| formula | space group | case | functional | remark | calculated smallest valence-to-conduction band gap at the same k-point [eV] | measured |
|---|---|---|---|---|---|---|
| tetragonal ordered Cd0.2Hg0.8S | No. 119 | - | r2SCAN+rVV10 | doubtful: the gap is so narrow that the bands may be crossed or inverted | 0.071 | - |
| rhombohedral ordered Cs1.5Rb0.5LiInBr6 | No. 160 | - | rev-vdW-DF2 | - | 2.131 | - |
| monoclinic ordered W0.5Mo0.5Te2 | No. 8 | at 2 GPa | GW (G0W0@PBE) | - | 1.167 | - |
| monoclinic ordered ZnSn0.5Ge0.5N2 | No. 7 | uniaxially strained by +0.75% along [001] | DFT (LDA) | - | 0.854 | - |
| tetragonal ordered KTa0.5Nb0.5O3 | No. 123 | (110) biaxial strain, ε = +1% | HSE06@PBE | - | 3.809 | - |
| HfZr3O8 | P-4m2 | -1% uniaxial strain along [110] | HSE06@PBE | - | 6.199 | - |
| zincblende CdTe | No. 216 | uniaxially strained by +1% along [001], zero transverse strain | DFT-HSE06 | - | 1.121 | unstrained CdTe (F-43m): band gap 1.56 eV (0 K) |
| tetragonal HfO2 | - | - | PBE0@PBE | - | 7.300 | HfO2 (monoclinic, P21/c): smallest direct gap 5.61 eV (powder, 300 K, diffuse reflectance) |
| NaLi3H8N4 | C2 | at 4.5 GPa | DFT-HSE06 | - | 4.926 | - |
| trigonal GeBi2Sb2Te7 | No. 156 | (0001) biaxial strain, ε = +1.5% | DFT-r2SCAN | - | 0.354 | - |
| tetragonal LiAuRe2O8 | No. 82 | - | DFT-PBEsol | - | 1.185 | - |
| WMo3S12 | Pm | - | HSE06@PBE | - | 1.877 | - |